Q: What does DFT-PBEsol give for La<sub>5</sub>SbBi<sub>4</sub> [I4/m, #87] (uniaxial [001] strain of +1%)?
A: The V/N is 35 Å3/atom.

Q: What does DFT-r2SCAN give for V5S4 [I4/m]?
A: The V/N is 14 Å3/atom.
Measurements on it find a volume of 14.47 Å³/atom (diffraction).

Q: What does DFT-HSE06 give for KVCl<sub>6</sub> [F-43m, #216] (uniaxial [111] strain of +1%)?
A: The V/N is 30 Å3/atom.

Q: What does DFT-HSE06 give for HfZrTi<sub>6</sub>Mn<sub>4</sub> [I4/mmm, #139] (under an applied pressure of 20 GPa)?
A: The V/N is 14 Å3/atom.